cubic indium nitride
functional: r²SCAN
volume per atom: 15.6 Å3/atom
measured: InN (P63mc): volume 15.39 Å³/atom (diffraction)

Ge2BiSb3Se8 (Cm)
functional: vdW-DF2
volume per atom: 31.7 Å3/atom

germanium-IV
functional: PET-OMat-S (machine-learned potential)
volume per atom: 21.8 Å3/atom
measured: Ge (Fd-3m): volume 22.64 Å³/atom (298 K, diffraction)

VGe2Sb (R3m)
functional: r²SCAN
volume per atom: 20.0 Å3/atom

Ni2AlO4 (Fd-3m)
functional: GGA-PBE
volume per atom: 9.7 Å3/atom

Li2CuBi (Fm-3m)
functional: RPBE
volume per atom: 18.2 Å3/atom

TaMoS2Se2 (P3m1)
functional: PBE+D3(BJ)
volume per atom: 19.3 Å3/atom

TiWN2 (R-3m), at 3 GPa
functional: r²SCAN+rVV10
volume per atom: 9.7 Å3/atom